{"formula": "Zn3Ni3Pt3ZrHf2", "sg": "Imm2, no. 44", "xc": "HSE06", "average DOS within approximately ±0.4 eV of the Fermi level [states/eV per atom]": 0.469}
{"formula": "Ge3As4", "sg": "P63/m", "xc": "PBEsol", "cell volume per atom [Å3/atom]": 26.3}
{"formula": "CoNi3Pd2", "sg": "P2/m", "xc": "PBEsol+SOC", "average DOS within approximately ±0.2 eV of the Fermi level [states/eV per atom]": 1.373, "largest single-site spin moment (m_max) [μB]": 1.863, "maximum magnitude of the site-projected orbital moment [μB]": 0.083}
{"formula": "Hg3Cd3S2Se4", "sg": "P1, no. 1", "xc": "r²SCAN", "ΔEf [eV atom⁻¹]": -0.51}
{"formula": "V4GaGe", "sg": "P4/mmm", "xc": "PBEsol", "remark": "without LO-TO splitting", "highest Γ-point phonon frequency [cm⁻¹]": 333}
{"formula": "Pt2FeNb", "sg": "P4/mmm, no. 123", "xc": "r²SCAN", "density ρ [g/cc]": 15.00, "mean distance to the closest neighbouring atom [angstrom]": 2.737, "unit-cell parameter a [angstrom]": 3.870, "unit cell dimension c [angstrom]": 3.982, "⟨d⟩ from the Fe site to its 12 NNs [angstrom]": 2.763}
{"formula": "w-BAs", "case": "ε = -4.5% along [0001], all other strain components zero", "xc": "PBEsol", "calculated band gap [eV]": 0.68, "measured": "unstrained BAs (cubic (zinc blende), F-43m): band gap 1.82 eV (single crystal, 300 K, UV-visible absorption)"}
{"formula": "RhIrMg4Ge2", "sg": "P-6m2, no. 187", "xc": "optB88-vdW", "ΔEf [eV atom⁻¹]": -0.51}
{"formula": "AlNi2Mo", "sg": "P4/mmm, no. 123", "xc": "PBEsol", "lowest q = 0 optical phonon frequency ν_opt (minus sign if imaginary) [cm⁻¹]": 164.9}
{"formula": "CsKCd2AsP", "sg": "C2/m", "xc": "r²SCAN", "density ρ [g/cc]": 4.440, "mean distance to the closest neighbouring atom [angstrom]": 2.946, "unit-cell parameter a [angstrom]": 22.94, "b-axis length [angstrom]": 4.486, "unit cell dimension c [angstrom]": 7.767, "β angle of the conventional unit cell [degrees]": 109.8}
{"formula": "Al9NbTi2", "sg": "P-3m1, no. 164", "xc": "HSE06", "remark": "doubtful: it includes the strain energy of another functional's geometry", "ΔEf [eV atom⁻¹]": -0.38}
{"formula": "Sr2IrH5", "sg": "I4mm", "xc": "PBEsol+D3(BJ)", "average electron effective mass [m0]": 0.58}
{"formula": "1T-VSe2", "sg": "P-3m1, no. 164", "case": "(0001)-plane biaxial strain: +1.6%", "xc": "r2SCAN+D3(BJ)", "lowest q = 0 optical phonon frequency ν_opt (minus sign if imaginary) [cm⁻¹]": 114.5}
{"formula": "Na8Se3O", "sg": "Pm-3m, no. 221", "xc": "r²SCAN", "average electron effective mass [m0]": 0.29}
{"formula": "laitakarite (Bi4Se2S)", "case": "pressurized to 4.5 GPa", "xc": "HSE06+D3(BJ)", "cell volume per atom [Å3/atom]": 26.0}
{"formula": "NbTiHfC3", "sg": "I4mm, no. 107", "xc": "MS-PBEl", "cell volume per atom [Å3/atom]": 11.3}
{"formula": "ordered Ta0.25Nb0.75Pt", "sg": "Fmm2, no. 42", "xc": "PBEsol", "calculated band gap [eV]": 0.00}
{"formula": "ordered Cd0.5Zn0.5Se", "sg": "Pmc21, no. 26", "xc": "r²SCAN", "remark": "without LO-TO splitting", "highest Γ-point phonon frequency [cm⁻¹]": 214}
{"formula": "SnCdS2", "sg": "P4/mmm, no. 123", "xc": "HSEsol", "lowest q = 0 optical phonon frequency ν_opt (minus sign if imaginary) [cm⁻¹]": 41.34}
{"formula": "Si3C", "sg": "P-3m1", "case": "+3% uniaxial strain along [11-20]", "xc": "MEAM (force field)", "cell volume per atom [Å3/atom]": 15.4}
{"formula": "ScSeF", "sg": "C2/m, no. 12", "case": "(001)-plane biaxial strain: +1.5%", "xc": "HSE06+D3", "lowest q = 0 optical phonon frequency ν_opt (minus sign if imaginary) [cm⁻¹]": 86.67}
{"formula": "Hf2Ga2O7", "sg": "C2/m, no. 12", "xc": "HSE06", "calculated band gap [eV]": 4.55}
{"formula": "Zr3Pt", "sg": "Pm-3n", "xc": "HSE03", "cell volume per atom [Å3/atom]": 20.1}
{"formula": "Mo6NbTi", "sg": "Amm2, no. 38", "xc": "PBEsol", "lowest q = 0 optical phonon frequency ν_opt (minus sign if imaginary) [cm⁻¹]": 177.5, "λ": 0.273, "average distance an electron travels between collisions at 300 K [nm]": 14.37}